Calculations on Ti2CGe MAX phase in P63/mmc (+1% biaxial strain in the (10-10) plane) with HSE03 yield a calculated electronic band gap of 0.00 eV. As measured, unstrained Ti2CGe (P63/mmc) has a band gap of 0 eV (a metal, no gap).
Calculations on ZnSiPBi in I212121, no. 24 with PET-OMat-S+D3(BJ) (machine-learned potential) yield a frequency of the lowest Γ-point optical mode (negative values denote imaginary frequencies) of 48.01 cm-1.
With GGA-PBEsol, we obtain for Hg4ZnS4Se in R3m a frequency of the lowest Γ-point optical mode (negative values denote imaginary frequencies) of 20.27 cm-1.
With r²SCAN, we obtain for Ag3InGa2S6 in C2/m, no. 12 a density of 4.942 g/cm3, a mean distance to the closest neighbouring atom of 2.390 angstrom, an a of 6.367 angstrom, a cell length b of 11.03 angstrom, a cell length c of 7.673 angstrom and a lattice angle β of the conventional cell of 106.1 °.